DFT results

Sr2Hf3O8 (No. 12) by hybrid DFT (HSE06) → atomic volume 15.2 Å³ per atom
wurtz-stannite Ag2CdSiS4, -0.8% biaxial strain parallel to (010) by PET-OMAD-S+D3(BJ) (machine-learned potential) → atomic volume 20.6 Å³ per atom
Cs2Sn2Cl5I (Amm2), +2% biaxial strain in the (001) plane by DFT (r2SCAN) → atomic volume 38.9 Å³ per atom
PbZnSSe (P63mc), at 1 GPa by r²SCAN+rVV10 → atomic volume 24.6 Å³ per atom
InPS2Se2 (No. 5) by DFT (r2SCAN) → atomic volume 27.0 Å³ per atom
Si6CSn5 (C2) by PET-OMAD-S (machine-learned potential) → atomic volume 23.0 Å³ per atom
Cs3H2F (Immm), at 1.5 GPa by hybrid DFT (HSE06) → atomic volume 28.0 Å³ per atom
Lu3ScTe3O4 (No. 38) by SevenNet-l3i5 (machine-learned potential) → atomic volume 19.2 Å³ per atom
PbSnSSe (No. 10) by hybrid DFT (HSE06) → atomic volume 27.1 Å³ per atom
famatinite-type In3GaAs4 by DFT (LDA) → atomic volume 25.9 Å³ per atom
SrRu2Si2 (No. 139) by AM05 → atomic volume 17.7 Å³ per atom
Zn8SeTe7 (No. 156) by PET-OMAD-S (machine-learned potential) → atomic volume 27.3 Å³ per atom
Ca2Mg2AsTe2Cl (Imm2) by HSE03 → atomic volume 27.4 Å³ per atom
Cs3RbAu2P2 (No. 6), +3% biaxial strain parallel to (001) by r²SCAN+SOC → atomic volume 35.0 Å³ per atom
AgBTe2 (C2/m) by r²SCAN+D3(BJ) → atomic volume 24.1 Å³ per atom
CrIrSe (No. 63) by rVV10 → atomic volume 18.4 Å³ per atom
γ-InSe, -1.2% biaxial strain parallel to (0001) by rev-vdW-DF2 → atomic volume 29.5 Å³ per atom
TaVCu6Zn4 (No. 139), at a pressure of 5 GPa by SOGGA → atomic volume 12.2 Å³ per atom
BaMgAg2V2O8 (No. 147), +2.25% strain applied along the [1-100] axis by PET-OMAD-S (machine-learned potential) → atomic volume 13.4 Å³ per atom
ScY4N5 (I4/m) by PET-MAD-S 1.6 (machine-learned potential) → atomic volume 14.1 Å³ per atom
MgZnZr6O2 (Fm-3m) by hybrid DFT (HSE06) → atomic volume 17.6 Å³ per atom
BaMgO2 (No. 129) by vdW-DF3-opt1 → atomic volume 15.0 Å³ per atom
cristobalite-type AlPO4 (No. 82), -3% biaxial strain parallel to (001) by r²SCAN+rVV10 → atomic volume 14.2 Å³ per atom; vs measured: unstrained AlPO4 (P3121): volume = 12.89 Å³/atom (diffraction)
LaLuO3 (No. 156), at a pressure of 12 GPa by PET-OMat-S (machine-learned potential) → atomic volume 13.5 Å³ per atom